Simulation summary

- ZrW2O8 (P213): BEEF-vdW calculated band gap E_g 3.73 eV [experiment: band gap 4.0 eV (powder)]
- zinc-blende InSb (F-43m): HSEsol formation energy from the elements -0.20 eV per atom [experiment: formation enthalpy -30.5 kJ/mol]